Computed values

PBE predicts that F_N (site 3 of 5) in orthorhombic TaNb₄N₅ [No. 38] (10% F-doped) has a density of states within about 0.4 eV of the Fermi energy of 0.197 states/eV per atom.
HSE06 predicts that a neutral Te-on-Al antisite in Ge2SbAlTe5 [P3m1] (36-atom cell) has a maximum local spin moment of 0.180 μ_B.
PET-OMat-S (machine-learned potential) predicts that orthorhombic Ti₂TaNbSi₂Ge₂ [No. 25] has a maximum zone-centre vibrational frequency of the computational cell of 382.0 cm⁻¹ and a TiNbSiGe–TiTaSiGe mixing energy (Pmmn endmembers as reference) of -0.022 meV/atom.
In the lab, GaSe (P63/mmc) shows a = 3.755 Å (β (GaS type), β assignment uncertain) and a density of 5.03 g/cm³ (hexagonal). PBE+D3(BJ) gives β-gallium selenide [No. 194] an a of 3.771 angstrom, a c of 15.94 angstrom, a mass density of 5.032 g/cm³, an average nearest-neighbour interatomic distance of 2.460 angstrom and an average interlayer spacing of 7.970 angstrom.
PBEsol gives monoclinic InAl₂PAs₂ [No. 8] a formation enthalpy of -0.38 eV atom⁻¹.
PBEsol predicts that neutral Fe_B in tetragonal diiron boride (Fe₂B) [No. 140] (24-site supercell) has a density of states within about 0.4 eV of the Fermi energy of 0.996 states/eV per atom, a spin polarisation of the electronic states near the Fermi level of 1.88 %, a net spin magnetization integrated over the cell of 23.28 μ_B and a maximum local spin moment of 1.556 μ_B.
optB88-vdW gives a (100) slab of orthorhombic LiIr₃ [No. 44] (5.3 Å slab) a WF of 4.17 eV.
PBE predicts that a (010) slab of orthorhombic tantalum pentoxide (Ta₂O₅) [No. 59] (6.5 Å slab) (remark: doubtful: it includes the strain energy of another functional's geometry) has a specific surface energy of 0.63 J m-2.
AM05 predicts that a neutral O vacancy (site 1 of 2) in In2GaAlO6 [R3] (40-atom cell, from the pure elements) (remark: doubtful: it includes the strain energy of another functional's geometry) has an E_form of 4.60 eV.
PBEsol predicts that a two-dimensional structure of rhombohedral GeSb₂Se₂Te₂ [No. 160] (2 monolayers) (remark: doubtful) has a WF of 4.25 eV.
PBE gives neutral Ga_Al (site 1 of 2) in rhombohedral ScGaAl₂O₆ [No. 146] (vs. pure elements, 40 atoms/cell) an E_form of 3.07 eV.
In the lab, KF (Fm-3m) shows an ionisation energy of 10.44 eV (photoelectric threshold). PBE gives the (001) surface of KF [Fm-3m] (13.6 Å film) an IP of 5.98 eV.
Experiment gives undoped BaZrO3 (Pm-3m) a band gap of 5.1 eV (powder, UV-vis diffuse reflectance). PBEsol predicts that La substituting for Zr in BaZrO3 [I4/mcm] (1 in 6) has a calculated largest energy gap near the Fermi level of 3.090 eV and a calculated HOMO-LUMO gap of 0.000 eV.
PBEsol gives the (11-20) surface of LiFeO2 [R-3m] (8.4 Å film) a specific surface energy of 1.33 J m-2.
PBEsol predicts that monoclinic Cs₃P₂BrCl₈ [No. 12] has a hole effective mass m_h* harmonically averaged over directions of 0.910 m0 and a Cs₃P₂Cl₉–Cs₃P₂Br₉ mixing energy (P3̄m1 endmembers as reference) of 0.543 meV/atom.
PBE predicts that tetragonal SnSi₂ [No. 119] has a calculated energy gap of 0.29 eV.